Calculated properties

Compound  Symmetry  Case  Method  Remark  Maximum zone-center phonon frequency (no LO-TO splitting) [cm^-1]  lab value
PbGaAlO4  P4/nbm  -  MACE-MPA-0 (machine-learned potential)  without LO-TO splitting  746  -
Zn2LaAs2  P-3m1  -  DFT (PBEsol)  without LO-TO splitting  206  -
AsInO₃  #160  -  DFT (PBEsol)  without LO-TO splitting  733  -
BPd  #63  -  PET-OMat-S (machine-learned potential)  doubtful: it relaxed to a cell whose proportions differ from the given one's by over 8%; without LO-TO splitting  997  -
Ge₃Hf₄SiZr₄  #107  -  PET-MAD-S 1.6 (machine-learned potential)  without LO-TO splitting  308  -
Ca₂CuGa  #225  -  hybrid DFT (HSE06)  without LO-TO splitting  198  -
Al2TeS4  C2/m  -  HSE06+D3  without LO-TO splitting  550  -
AgAuSn  #129  -  PET-OMAD-S (machine-learned potential)  without LO-TO splitting  142  -
ordered In₀.₅Al₀.₅P  #160  +2% (11-20) biaxial strain  DFT (r2SCAN)  without LO-TO splitting  428  -
Mn₄RuTa  #216  -  HISS  without LO-TO splitting  459  -
AlAs₂Ga₂Sb₅  #160  -  DFT (r2SCAN)  without LO-TO splitting  328  -
Y3RhAl3Sn2  P-62m  -  DFT (PBEsol)  without LO-TO splitting  336  -
CH₅NO₂  #7  -  HSE06+D3(BJ)  without LO-TO splitting  3254  -
S₅TeZr₃  #156  external pressure of 3 GPa  r²SCAN+D3(BJ)  without LO-TO splitting  357  -
Al₃AsSb₂  #156  external pressure of 0.5 GPa  DFT (r2SCAN)  without LO-TO splitting  364  -
2H-S₂Sn  #164  -  PET-OMAD-S+D3(BJ) (machine-learned potential)  without LO-TO splitting  335  highest zone-centre phonon = 339 cm⁻¹ (single crystal, room-temperature far-infrared reflectivity)
AsB₂Sb  #160  -  PET-OMAD-S (machine-learned potential)  without LO-TO splitting  670  -
Al₂C₃Ta  #164  -  DFT (PBEsol)  without LO-TO splitting  670  -
BaRuAs2  R-3m  -  DFT (PBEsol)  without LO-TO splitting  216  -
Cu₄InMn  #216  ε = +3% along [110], all other strain components zero  PET-OMat-S (machine-learned potential)  without LO-TO splitting  301  -
B2 MnNi  -  -  PET-OMat-S (machine-learned potential)  without LO-TO splitting  243  -
chalcopyrite GaLiSe₂  -  -  DFT (PBEsol)  without LO-TO splitting  341  -
Nb₂Pd  #140  -1.6% (001) biaxial strain  MACE-MPA-0 (machine-learned potential)  without LO-TO splitting  252  -
Hg₃S₂Se₂Zn  #35  -  Stillinger-Weber (force field)  without LO-TO splitting  400  -